DFT results

According to PBEsol, As2S3 (space group P21/m) has an average volume per atom of 21 Å³/atom. Experimentally, As2S3 (P21/c) has a volume of 23.38 Å³/atom (diffraction).
At the r2SCAN level, TaVGe (space group P6̄2m) (remark: doubtful) shows an average volume per atom of 15 Å³/atom.
At the PBEsol level, ordered Ta₀.₅Nb₀.₅As (space group Imm2) (-2.4% biaxial strain in the (001) plane) shows an average volume per atom of 17 Å³/atom.
At the PBEsol level, Pb₂Mg₆Se₄Te₃S (space group Fmm2) (-3% biaxial strain in the (001) plane) shows an average volume per atom of 30 Å³/atom.
According to PET-OMat-S (machine-learned potential), CdTiO₃ (space group Pna2₁) (-2.25% biaxial strain in the (010) plane) has an average volume per atom of 11 Å³/atom. Experimentally, unstrained CdTiO3 (Pna21) has a volume of 11.03 Å³/atom (diffraction).
At the SevenNet-0 (machine-learned potential) level, La₂YMn₄Sn₄ (space group Immm) (at 6 GPa) (remark: not the ground state) shows an average volume per atom of 21 Å³/atom.
At the r2SCAN level, Cs₂InSb (space group P2₁/m) (-1% uniaxial strain along [010]) shows an average volume per atom of 49 Å³/atom.
At the LDA level, TiGaH6 (space group R-3m) shows an average volume per atom of 6 Å³/atom.
At the r2SCAN level, NiAgAs (space group F4̄3m) shows an average volume per atom of 16 Å³/atom.
According to r2SCAN+D3(BJ), SO₂ (space group Aea2) (+1.6% uniaxial strain along [100]) (remark: doubtful: two programs disagree under rev-vdW-DF2) has an average volume per atom of 17 Å³/atom. In the lab, unstrained SO2 (Aea2) shows a volume of 18.45 Å³/atom (143 K, diffraction).
At the PET-OMAD-S+D3(BJ) (machine-learned potential) level, RbAuSe (space group Cmcm) (-2% biaxial strain in the (001) plane) shows an average volume per atom of 28 Å³/atom. In the lab, unstrained RbAuSe (Cmcm) shows a volume of 31.76 Å³/atom (diffraction).
According to Tersoff (force field), 27H-SiC (space group P3m1) (-0.5% biaxial strain in the (0001) plane) has an average volume per atom of 10 Å³/atom. In the lab, unstrained SiC (R3m) shows a volume of 10.35 Å³/atom (diffraction).
According to PBEsol, Co (space group I4/mmm) has an average volume per atom of 11 Å³/atom. In the lab, Co (Fm-3m) shows a volume of 11.17 Å³/atom (diffraction).
According to PET-OMat-S (machine-learned potential), LaCoH₅ (space group Immm) has an average volume per atom of 9 Å³/atom.
According to HSE06, Ca2IrRhZn4 (space group Amm2) has an average volume per atom of 20 Å³/atom.
At the PBEsol level, Sr₂SbTaO₆ (space group R3̄) (at 6 GPa) shows an average volume per atom of 14 Å³/atom.
At the LDA level, AgAlS₂ (space group R3m) shows an average volume per atom of 18 Å³/atom. As measured, AgAlS2 (P3m1) has a volume of 18.14 Å³/atom (diffraction).
At the PBEsol level, ordered Al₀.₅Ga₀.₅N (space group P3m1) (-2.4% uniaxial strain along [0001]) shows an average volume per atom of 11 Å³/atom.
At the PBEsol+D3 level, LiAlO₂ (space group P6₃/mmc) shows an average volume per atom of 10 Å³/atom. Experimentally, LiAlO2 (P41212) has a volume of 10.52 Å³/atom (diffraction).
At the PET-OMat-S (machine-learned potential) level, MnIr₃Al₂ (space group P3̄m1) shows an average volume per atom of 14 Å³/atom.
At the r2SCAN level, Zr2CoSi3 (space group P63/mmc) shows an average volume per atom of 14 Å³/atom.
According to N12, Zr₄C₂TeSe (space group P6̄m2) has an average volume per atom of 16 Å³/atom.
According to PET-MAD-S 1.6 (machine-learned potential), SrMg2Sb2O8 (space group R-3) (+0.75% biaxial strain in the (0001) plane) has an average volume per atom of 13 Å³/atom.
At the CHGNet 0.3.0 (machine-learned potential) level, stannite Cu₂CdSnTe₄ (+3% uniaxial strain along [110]) shows an average volume per atom of 31 Å³/atom.